Computed values

- AlMo8NiTi2 (P-1, triclinic): HSE06 hybrid DFT formation enthalpy 0.01 eV/atom
- CaHfN2 (Imma, orthorhombic), P-1-type ordering: r2SCAN meta-GGA formation enthalpy -1.71 eV/atom
- cubic CdCl3Rb: DFT (PBEsol) formation enthalpy -1.48 eV/atom; vs measured: CdCl3Rb (Pnma): formation enthalpy = -856.3 kJ/mol (by solution calorimetry)
- Al3Co4Nb2 (P-3m1, trigonal): DFT (PBEsol) formation enthalpy -0.35 eV/atom
- CaCuAs (I41md): MACE-MPA-0 (machine-learned potential) formation enthalpy -0.77 eV/atom
- MoNi3Si5 (P3m1): DFT (PBEsol) formation enthalpy -0.36 eV/atom
- InLaS2 (R-3m): HSE06 hybrid DFT (remark: doubtful: it includes the strain energy of another functional's geometry) formation enthalpy -0.78 eV/atom
- Ag2AlBaMg (I-4m2, tetragonal): LAK (remark: doubtful: it includes the strain energy of another functional's geometry) formation enthalpy -0.11 eV/atom